Calculated properties

When Pt (uniaxially strained by +2% along [001]) is calculated with PBEsol, the intrinsic resistivity at 300 K is 8.0 μΩ-cm. Experiment gives unstrained Pt (Fm-3m) a resistivity of 10.6 μΩ cm (wire). When BaAu2SiTe3Se (P1) is calculated with TASK, the harmonic average of the effective mass of holes over crystal directions is 0.529 m_e. When TaW2CN2 (Cm) is calculated with BEEF-vdW, the density of states within about 0.2 eV of the Fermi energy is 0.326 states/eV per atom. When Ti2Rh2BiAs (P-4m2) is calculated with PET-OMAD-S (machine-learned potential), the shear modulus (VRH average) is 54.58 GPa, the E_Hill is 145.9 GPa, the elastic constant C11 is 231.5 GPa, the elastic constant C12 is 101.0 GPa, the elastic constant C13 is 115.5 GPa and the elastic constant C33 is 215.9 GPa. When wurtzite GaAs is calculated with PBEsol (remark: without LO-TO splitting), the ω_max(Γ) is 268 cm^-1. In experiments on GaAs (P63mc), the highest zone-centre phonon is 267 cm⁻¹ (nanostructure, Raman scattering at room temperature). We ran PBEsol on Cu3AsS4 (Pmn2_1) and found that its lowest optical-branch frequency at the BZ center (negative for an imaginary mode) is 60.53 cm^-1. When ordered PtS0.5Se0.5 (P-4m2) (uniaxially strained by -2% along [110]) is calculated with PBEsol, the calculated smallest direct gap is 0.233 eV. We ran r2SCAN on Nb2V3Al (R-3m) and found that its density of states within about 0.2 eV of the Fermi energy is 1.000 states/eV per atom. We ran LDA on hexagonal Pd2Ge and found that its density of states within about 0.2 eV of the Fermi energy is 0.252 states/eV per atom. We ran HSE06 on Ga2BP3 (Imm2) (on the lattice of Al2BP3) and found that its calculated smallest direct gap is 1.916 eV. We ran HSE06 on Ba2AuCu (R3m) and found that its calculated Eg is 0.00 eV. When Hg2SnSiSb4 (I-4) is calculated with LDA, the cell volume per atom is 31.2 Å^3/atom. We ran EAM (force field) on Ta7Mo (Cmmm) and found that its shear modulus (VRH average) is 71.65 GPa, its E_Hill is 192.0 GPa, its Poisson's ratio from the Hill-averaged bulk and shear moduli is 0.340, its polycrystalline longitudinal elastic wave velocity vl is 4.292 km s⁻¹, its polycrystalline transverse sound velocity is 2.115 km s⁻¹ and its elastic Debye temperature θD is 271.5 K. We ran SevenNet-l3i5 (machine-learned potential) on Mg2SnGeO6 (R3) and found that its cell volume per atom is 10.9 Å^3/atom. When wolframite-type ScNbO4 (P2/c) is calculated with SevenNet-l3i5+D3(BJ) (machine-learned potential), the cell volume per atom is 11.9 Å^3/atom. When ordered Sc0.5Al0.5N (P4/mmm) (+2.4% biaxial strain parallel to (001)) is calculated with WC, the total energy per atom referenced to zero strain is 14.56 meV/atom and the average in-plane stress (tensile positive) is 9.399 GPa.